Computed values

Crystal; Space group; Case; Functional; Remark; Result; measured
GeCu2O4; Fddd; substitutional Pd impurity at the Cu site (Pd(Cu)), 1 out of 8; DFT-PBEsol; -; substitution energy 0.64 eV; -
Li2H4O2BrI; Pmm2; substitutional N impurity at the O site (N(O)) (site 1 of 2), 1 out of 8; hybrid DFT (HSE06); -; "theoretical largest gap near EF 3.095 eV; theoretical E_LUMO − E_HOMO 1.921 eV; net μ_spin per cell 1 Bohr magnetons; largest local magnetic moment (spin contribution) 0.615 Bohr magnetons"; -
Y4FeGe8; Pmm2; neutral Ge interstitial (Ge(i)), periodic cell with 26 atoms; DFT (r2SCAN); -; greatest distance moved by any host atom 0.321 angstrom; -
V13Pd3; Amm2; -; hybrid DFT (HSE06); -; DOS near EF (about ±0.4 eV) 0.729 states/eV per atom; -
Na2TcI6; R-3; atomically thin sheet, 3L; r²SCAN+rVV10; -; "nearest-neighbor distance averaged over all atoms 2.803 angstrom; thickness between the outermost atoms 15.64 angstrom; mean spacing of neighbouring layers 6.229 angstrom"; -
ScPd14Ag; P4/mmm; neutral missing Pd atom (V(Pd)) (site 1 of 5), periodic cell with 32 atoms; BEEF-vdW; -; DOS near EF (about ±0.4 eV) 1.157 states/eV per atom; -
ScV2B6; P6/mmm; (10-10) surface, 18.1 Å film; SevenNet-l3i5 (machine-learned potential); -; surface energy per unit area 3.24 J/m²; -
(100) Ir3Co surface; Imm2; 8.1 Å thin film; DFT-PBEsol; -; total magnetic moment per atom 0.46 Bohr magnetons per atom; -
Al4GaN3As2; P1; -; DFT-PBEsol; -; formation energy -0.70 eV per atom; -
(100) hafnium germanate surface; P-421m; 11.6 Å thin film; HISS; -; conduction band minimum below the vacuum level 3.48 eV; -
MgSc2Zr; P4/mmm; substitutional W impurity at the Zr site (W(Zr)), 1 out of 8; DFT (r2SCAN); -; DOS near EF (about ±0.4 eV) 0.986 states/eV per atom; -
Ti5NbAl6; Immm; (001) surface, 5.9 Å film; r²SCAN+SOC; -; DOS near EF (about ±0.2 eV) 0.998 states/eV per atom; -
(100) ScGeO surface; P4/nmm; 9.2 Å thin film; hybrid DFT (HSE06); doubtful: it includes the strain energy of another functional's geometry; surface energy per unit area 1.03 J/m²; -
MgTi2C; R3m; substitutional P impurity at the C site (P(C)), 1 out of 7; r²SCAN+D3(BJ); -; substitution energy 0.49 eV; -
ThOPo; P4/nmm; -; HSE06+D3(BJ); -; "theoretical lowest direct band-gap energy E_dir 1.160 eV; hole effective mass (harmonic mean over directions) 0.295 mₑ"; -
Pb2TiRuO6; Pm; -; DFT (r2SCAN); doubtful: the gap is so narrow that the bands may be inverted; average electron effective mass 2.17 mₑ; -
Sn3Ge5; Pmm2; neutral missing Ge atom (V(Ge)) (site 3 of 3), 32-site supercell, μ_Sn at the Sn-rich limit; DFT-PBEsol; -; defect formation energy 1.10 eV; -
calcium fluoride; Fm-3m; substitutional W impurity at the Ca site (W(Ca)), 1 out of 8; hybrid DFT (HSE06); -; substitution energy 10.54 eV; -
Sr3HfFe2O9; P-3m1; -; PBEsol+U; -; total magnetic moment per atom 0.53 Bohr magnetons per atom; -
MgTl2SnS4; I-42m; substitutional Sb impurity at the Sn site (Sb(Sn)), 1 out of 4; DFT (r2SCAN); -; "cell parameter a 7.906 angstrom; lattice constant c 6.598 angstrom; avg. dopant–NN distance (4 neighbors) 2.506 angstrom; relative change in mean atomic volume 0.362 %"; -
α-V2O5; Pmmn; Sb substituting for V, 1 in 8; HISS; -; "theoretical largest gap near EF 3.841 eV; theoretical E_LUMO − E_HOMO 3.841 eV"; undoped V2O5 (Pmmn): band gap 2.06 eV (powder, diffuse reflectance)
In2Al2PSb3; Pm; neutral Sb vacancy (site 1 of 3), 32-atom cell; MS1; doubtful; "net μ_spin per cell 0.259 Bohr magnetons; largest local magnetic moment (spin contribution) 0.024 Bohr magnetons"; -
(010) KAuCdS2 surface; P2/c; 16.0 Å thin film; hybrid DFT (HSE06); -; "nearest-neighbor distance averaged over all atoms 2.554 angstrom; film thickness (nucleus to nucleus) 15.29 angstrom; shortest interatomic distance d_min 2.313 angstrom"; -
(001) V2WSi6 surface; C222; 6.4 Å thin film; optB86b-vdW; -; work function φ 4.32 eV; -